First-principles data

## Li4Nb4SO7 (Cm), +2.25% biaxial strain in the (001) plane
r²SCAN results
atomic volume: 10.8 Å3/atom

## N-diniobium pentoxide, -2% biaxial strain in the (001) plane
HSE06 results
out-of-plane strain ε_⊥ for the (001) orientation: 0.877 %

## Y3CuAg2Sn3 (No. 189), on the lattice of Y3CuAg2Al3
LDA results
DOS near E_F (about ±0.2 eV): 0.581 states/eV per atom

## cadmium(II) selenide (No. 225), +3.6% shear strain between [110] and [001]
rSCAN results
remark: doubtful: the average over energy may be far from the value at the Fermi level itself, and can even change the other way
DOS near E_F (about ±0.2 eV): 0.157 states/eV per atom

## Ti4NiGaN2 (No. 187), -1% uniaxial strain along [1-100]
PBEsol+DMFT results
computed energy band gap: 0.00 eV

## Fe2Cu4InGa (P4/mmm)
r²SCAN results
DOS near E_F (about ±0.2 eV): 0.587 states/eV per atom
spin polarization around the Fermi energy: -51.00 %
largest local spin magnetic moment μ_spin: 2.779 μ_B

## Cd3MnTe4 (R3m), spins alternating (0001) planes
GGA-PBEsol results
largest local spin magnetic moment μ_spin: 4.254 μ_B
energy relative to the FM-initialized state: -1.02 meV per Mn atom

## Lu2IrCo (No. 123), at 10 GPa
vdW-DF-cx results
computed energy band gap: 0.00 eV

## Al5SiTe4 (No. 87)
vdW-DF3-opt1 results
remark: doubtful: it includes the strain energy of another functional's geometry
ΔE_f: -0.18 eV/atom

## Li7Cu (Pmmm)
PET-OMat-S (machine-learned potential) results
remark: doubtful: it relaxed to a cell whose proportions differ from the given one's by over 8%
K_0: 17 GPa

## Mo2IrCo5 (No. 38), +1.5% shear strain between [010] and [100]
r²SCAN results
DOS near E_F (about ±0.2 eV): 0.577 states/eV per atom
spin polarization around the Fermi energy: 17.06 %
largest local spin magnetic moment μ_spin: 1.144 μ_B
strain-induced change in total energy: 0.932 meV atom⁻¹
τ: 1.641 GPa

## C8H4Br2O2 (C2/c)
SevenNet-0+D3(BJ) (machine-learned potential) results
atomic volume: 12.8 Å3/atom
lab value: volume 13.29 Å³/atom (200 K, diffraction)